DFT results

formula, symmetry, case, lab value, functional, remark, result
LaScGe2Si2, P2, -, -, PBEsol, -, computed energy band gap 0.00 eV
ZrTiGeSi3, C2, "(100) surface, 4.4 Å film", -, PBE, -, surface energy per unit area 1.36 J/m2
NiAs-type CrSb, P63/mmc, "(10-10) surface, 3.4 Å film", -, SevenNet-l3i5 (machine-learned potential), -, surface energy per unit area 0.85 J/m2
In2GaN3, P3m1, -, -, PBEsol, -, lattice parameter a 3.417 Å; lattice constant c 16.74 Å
Cu2ClBr, Pmc21, "(010) surface, 19.9 Å film", -, PBEsol, -, avg. NN distance rNN 2.310 Å; film thickness measured between the outermost atomic centers 18.05 Å; minimum distance between any two atoms 2.247 Å
CuO, -, "(101) film, about 8 Å thick, with S for the outermost O", -, PBE, -, D(E) averaged from about 0.2 eV below to about 0.2 eV above EF 0.415 states/eV per atom; near-EF spin polarization 2.13 %; maximum local spin moment 0.357 μ_B
cubic diamond (carbon), -, "(111) surface, 4.1 Å film, hydrogen-capped", -, PBE, -, electron affinity 1.07 eV
ZrTiSi4, F222, "(110) surface, 8.5 Å film", -, MACE-MPA-0 (machine-learned potential), -, surface energy per unit area 1.98 J/m2
CdZn3Se4, Pmm2, "substitutional bromine on the selenium site (BrSe) (next to 4 Zn), under +1.2% of biaxial strain in the (100) plane ({110} on the underlying cubic axes), 1 in 16", -, SevenNet-0+D3(BJ) (machine-learned potential), -, energy of substitution -0.23 eV
HfGa2-type TiAl2, -, "substitutional zinc on the aluminum site (ZnAl) (next to 6 Al and 6 Ti), 1 in 16", -, LDA, -, D(E) averaged from about 0.4 eV below to about 0.4 eV above EF 0.450 states/eV per atom
orthorhombic tridymite (silica), C2221, -, volume = 15.08 Å³/atom (diffraction), Vashishta (force field), -, volume 14.4 Å3/atom
TiMoN2, P-6m2, "neutral Mo vacancy, 36-atom cell", -, LDA, -, mean outward displacement of first-shell atoms from the defect site 0.125 Å; maximum host-atom displacement 0.226 Å
CoNiSi2, P21, "(001) surface, 4.4 Å film", -, vdW-DF2, -, D(E) averaged from about 0.2 eV below to about 0.2 eV above EF 0.520 states/eV per atom
In8Al3GaP12, P1, -, -, PET-OMAD-S (machine-learned potential), -, volume 23.6 Å3/atom
α′-Ag3In, -, "neutral indium interstitial (In_i), 32-atom cell, In-rich", -, SevenNet-l3i5 (machine-learned potential), -, E_f 1.61 eV
MgZnO2, Cmmm, "(010) surface, 11.8 Å film", -, PBE, -, work function Φ 5.06 eV
HfWO4, Cmmm, "(010) surface, 13.9 Å film", -, PBE, -, D(E) averaged from about 0.2 eV below to about 0.2 eV above EF 0.674 states/eV per atom
Ti2SiGe, P-6m2, "(010) surface, 5.2 Å film", -, PBEsol, -, work function Φ 3.88 eV
marcasite-type osmium diphosphide, Pnnm, "(010) surface, 11.8 Å film", -, AM05, -, electron affinity 4.69 eV
In2GaAl3P3As3, Cm, "(010) surface, 6.1 Å film", -, WC, -, computed smallest valence-to-conduction band gap at the same k-point 0.596 eV
TiTaSi4, F222, -, -, LDA, doubtful: it includes the strain energy of another functional's geometry, formation energy -0.63 eV atom⁻¹
V3Co2NiSi3, P3m1, "substitutional zinc on the nickel site (Zn_Ni), 1 in 4", -, PBE, -, lattice parameter a 3.836 Å; lattice constant c 9.718 Å; mean dopant-site bond length (CN = 8) 2.478 Å; relative change in mean atomic volume 1.327 %
Hg2Zn3S4Se, R3m, "(11-20) surface, 5.9 Å film", -, r2SCAN, -, avg. NN distance rNN 2.347 Å; film thickness measured between the outermost atomic centers 4.570 Å; minimum distance between any two atoms 2.244 Å
fcc tin, -, "(110) surface, 6.8 Å film", -, PBE, -, D(E) averaged from about 0.2 eV below to about 0.2 eV above EF 0.431 states/eV per atom
Al2SeS, P63mc, "two-dimensional crystal, 1 layer", -, r²SCAN+rVV10, doubtful, electron band mass 0.54 m_0
NaSnP, Cmc21, "substitutional germanium on the phosphorus site (GeP), under +1% of biaxial strain in the (10-10) plane (on the ordered crystal's own axes), 1 in 8", "undoped NaSnP (P63mc): optical gap = 0.95 eV (from a Tauc plot for an indirect gap, at an unstated temperature, by diffuse reflectance)", HSE03, -, computed widest gap in the density of states around EF 0.593 eV; computed occupied-unoccupied gap 0.000 eV; maximum local spin moment 0.193 μ_B
indium nitride, -, "(11-20) surface, 5.3 Å film", bulk InN (P63mc): band gap = 0.7 eV (approximate), HSE06, -, computed smallest valence-to-conduction band gap at the same k-point 1.293 eV
WVC2, Pmm2, "B substituting for C (next to 4 V and 2 W), 25% B", -, optB86b-vdW, -, D(E) averaged from about 0.4 eV below to about 0.4 eV above EF 0.808 states/eV per atom
Al2InGa9Se12, P31m, -, -, PBE+D3(BJ), -, D_calc 4.797 g/cm3; avg. NN distance rNN 2.468 Å; lattice parameter a 6.561 Å; lattice constant c 16.19 Å; average nearest-neighbor distance around In (CN = 4) 2.641 Å; average nearest-neighbor distance around Al (CN = 4) 2.453 Å
InAlSb2, P-4m2, "neutral missing indium atom (VIn), 32-atom cell, from the pure elements", -, r2SCAN, -, E_f 2.95 eV
ZrSiC2, P3m1, "neutral missing zirconium atom (VZr) (site 2 of 3), 36-atom cell", -, PBE, -, mean outward displacement of first-shell atoms from the defect site 0.103 Å; maximum host-atom displacement 0.224 Å
RhCo, P-6m2, "(11-20) surface, 5.2 Å film", -, PBEsol, -, net magnetic moment μ 1.42 μB/atom